First-principles data

Formula, Space group, Case, lab value, Functional, Remark, Result
Mn3Fe3PtCo, P4mm, under biaxial strain of -0.75% in the (001) plane, -, SevenNet-l3i5 (machine-learned potential), -, "energy relative to the unstrained cell 0.912 meV/atom; mean in-plane stress, positive in tension -1.726 GPa"
Au2Pt7, P-31m, -, -, MACE-MPA-0 (machine-learned potential), -, volume 16.1 Å³/atom
LuInS3, Cmc21, lattice parameters set to ScInS3 values, -, HSE06+D3(BJ), -, onset of strong absorption (10 per μm) 4.001 eV; reflectance at 589 nm 18.71 %; refractive index at 589 nm 2.524; extinction coefficient at 589 nm 0.000; refractive index at 193 nm 2.299; extinction coefficient at 193 nm 1.500
Al3Te4, C2/m, -, -, PET-OMat-S (machine-learned potential), -, formation energy -0.32 eV/atom
As2STe2, R-3m, -, -, r2SCAN+rVV10, -, calculated smallest direct gap 0.802 eV
TiMoCo3Pt3, P-4m2, "-2.25% biaxial strain parallel to (001), zero out-of-plane strain", -, PET-OMat-S (machine-learned potential), -, "energy relative to the unstrained cell 21.16 meV/atom; mean in-plane stress, positive in tension -11.59 GPa"
MgW5Se8, F-43m, -, -, DFT-r2SCAN, -, volume 21.6 Å³/atom
ordered Rb0.5K0.5ClF6, R-3, under biaxial strain of +2% in the (11-20) plane, -, DFT-PBEsol, -, volume 15.4 Å³/atom
MgAg2SnSe4, I-42m, -, -, PET-OMat-S (machine-learned potential), -, formation energy -0.49 eV/atom
Ti2S3, R-3, +3% [11-20] uniaxial strain, -, GFN1-xTB (tight binding), -, "density of states within about 0.2 eV of the Fermi level 3.969 states/eV per atom; energy relative to the unstrained cell 4.279 meV/atom; uniaxial stress, positive in tension 2.667 GPa"
Ga2AlAs3, Cm, -, -, PET-OMat-S+D3(BJ) (machine-learned potential), -, volume 22.9 Å³/atom
CoAu7, I4/mmm, -, -, DFT-PBEsol, -, formation energy 0.14 eV/atom
CoCuAs, P4/nmm, -, -, DFT-PBEsol, -, net magnetic moment 0.04 μB/atom
Zn2PbS3, P-3m1, -, -, MACE-MPA-0 (machine-learned potential), -, volume 19.7 Å³/atom
Nb2CoIr, Pmn21, under biaxial strain of -4.5% in the (010) plane, -, MS-B86bl, -, density of states within about 0.2 eV of the Fermi level 0.655 states/eV per atom
Ag2SbInTe4, C2, -, -, DFT-HSE06, -, mean distance from the In site to its 4 nearest neighbours 2.816 Å
TiNi2Ga, P4/mmm, -0.8% biaxial strain in the (001) plane, unstrained TiNi2Ga (Fm-3m): volume = 12.71 Å³/atom (diffraction), DFT-PBEsol, -, volume 12.5 Å³/atom
CaSb4, P21/c, -, -, DFT-r2SCAN, -, shear modulus (Hill average) 12.57 GPa; Young's modulus (Hill average) 33.10 GPa; Poisson's ratio (Hill average) 0.317; longitudinal speed of sound in a polycrystal 3.132 km/s; transverse speed of sound in a polycrystal 1.621 km/s
Ir3Ni3Cd2, Pmmm, -, -, MACE-MPA-0 (machine-learned potential), without LO-TO splitting, highest zone-center phonon frequency 205 cm-1
PdNi3, C2/m, no spin, -, HISS, -, density of states within about 0.2 eV of the Fermi level 0.639 states/eV per atom; mean Fermi velocity 4.034 10⁵ m/s
Sc2MnCdC, P4/mmm, lattice parameters set to Sc2MnAuC values, -, DFT-r2SCAN, -, net magnetic moment 0.58 μB/atom
Zn5SeTe4, Cm, "+3% uniaxial strain along [001], other dimensions held", -, DFT-r2SCAN, -, mean distance to the nearest neighbour 2.594 Å; shortest distance from Te to its first shell of neighbours 2.650 Å; longest distance from Te to its first shell of neighbours 2.702 Å
LaScAl2O6, Imm2, under biaxial strain of +0.8% in the (001) plane, -, vdW-DF, -, hole mass (harmonic mean over directions) 1.181 m_e
NaCl-type GaTe, -, at 6 GPa, GaTe (C2/m) at ambient pressure: volume = 29.94 Å³/atom (diffraction), HISS, -, volume 22.7 Å³/atom